BaCe2MnS5 (I4/mcm): calculated and measured properties

Volume: calculated: r2SCAN 24.09 Å³/atom | expt.: 24.13 Å³/atom (diffraction)